Simulation summary

[PBE] C₃Ge₃Si₄Sn₂ [P3m1, trigonal]: density of states within about 0.4 eV of the Fermi level = 0.109 states/eV per atom
[GW (G₀W₀@PBEsol)] marcasite FeS2 [Pnnm], +3% biaxial strain in the (001) plane, other dimensions held (remark: doubtful: the step to a band edge, which was taken from another method's bands, may not hold here): calculated band gap = 0.53 eV
[PET-OMAD-S (machine-learned potential)] gamma-O₃W: volume = 13.7 Å³ per atom [measured: volume = 13.24 Å³/atom (diffraction)]
[PBE+D3] BiSbTe₃ [R3m, rhombohedral] (remark: without LO-TO splitting): top optical phonon = 155 cm⁻¹ [measured: BiSbTe3 (alloy, R-3m): highest zone-centre phonon = 155.5 cm⁻¹ (Raman)]